Computed values

rocksalt EuS (space group Fm-3m, No. 225) by vdW-DF3-opt2 => volume 24.1 Å³ per atom; vs experimental value: volume = 26.58 Å³/atom (diffraction)
YB4 (space group P4/mbm, No. 127) by vdW-DF-cx => volume 10.1 Å³ per atom; vs experimental value: volume = 10.16 Å³/atom (diffraction)
Cs2Ba3(P2O7)2 (space group P212121, No. 19) by vdW-DF-cx => volume 17.5 Å³ per atom; vs experimental value: volume = 17.60 Å³/atom (296 K, diffraction)
Tl2Te3 (space group Cc, No. 9) by PBE => volume 37.2 Å³ per atom; vs experimental value: volume = 32.91 Å³/atom (diffraction)
Ag8GeS6 (space group Pna21, No. 33) by LAK => volume 22.0 Å³ per atom; vs experimental value: volume = 19.99 Å³/atom (diffraction)
A15 V3Si (space group Pm-3n) by BEEF-vdW => volume 13.0 Å³ per atom; vs experimental value: volume = 13.24 Å³/atom (diffraction)
LiI (space group Fm-3m) by B3LYP => volume 28.7 Å³ per atom; vs experimental value: volume = 27.00 Å³/atom (diffraction)
barite-type PbSO4 by optB88-vdW => volume 13.4 Å³ per atom
KAsSe2 (space group Cc, No. 9) by r2SCAN+D3 => volume 30.2 Å³ per atom; vs experimental value: KAsSe2 (P1): volume = 30.79 Å³/atom (diffraction)
YIG (Y3Fe5O12) by r2SCAN0 => volume 11.7 Å³ per atom; vs experimental value: volume = 11.79 Å³/atom (diffraction)
half-Heusler TiPtSn (space group F-43m, No. 216) by r2SCAN+rVV10 => volume 19.6 Å³ per atom; vs experimental value: volume = 19.48 Å³/atom (diffraction)
CrB (space group Cmcm) by BLYP => volume 8.6 Å³ per atom; vs experimental value: volume = 8.50 Å³/atom (diffraction)
CrAs (space group Pnma, No. 62) by r2SCAN+D4 => volume 16.4 Å³ per atom; vs experimental value: volume = 15.57 Å³/atom (diffraction)
Na2Ti6O13 (space group C2/m, No. 12) by HSE06+D3 => volume 11.8 Å³ per atom; vs experimental value: volume = 12.20 Å³/atom (diffraction)
antifluorite Na2S (space group Fm-3m) by r2SCANh => volume 23.0 Å³ per atom; vs experimental value: volume = 23.39 Å³/atom (diffraction)
C54 TiSi2 (space group Fddd) by r2SCAN-L => volume 14.0 Å³ per atom; vs experimental value: volume = 14.14 Å³/atom (diffraction)
Na2SO3 (space group P-3, No. 147) by r2SCAN0 => volume 12.8 Å³ per atom; vs experimental value: volume = 13.10 Å³/atom (diffraction)
defect stannite HgIn2Te4 by SCAN => volume 35.3 Å³ per atom; vs experimental value: HgIn2Te4 (I-4): volume = 33.81 Å³/atom (diffraction)
CsErZnSe3 (space group Cmcm, No. 63) by PBE => volume 30.8 Å³ per atom; vs experimental value: volume = 29.45 Å³/atom (153 K, diffraction)
niningerite (MgS) by r2SCAN => volume 17.7 Å³ per atom; vs experimental value: volume = 17.61 Å³/atom (diffraction)
rocksalt ZrC by RPBE => volume 13.2 Å³ per atom; vs experimental value: volume = 12.98 Å³/atom (298 K, diffraction)
Heusler Ru2HfSn (space group Fm-3m, No. 225) by MACE-MPA-0 (a learned potential that was trained on PBE), at its own relaxed structure and not DFT's => volume 16.4 Å³ per atom
zircon-type YAsO4 (space group I41/amd, No. 141) by optB86b-vdW => volume 13.2 Å³ per atom; vs experimental value: volume = 12.40 Å³/atom (diffraction)
Na3Si17 (space group Fd-3m, No. 227) by revPBE+D3 => volume 19.3 Å³ per atom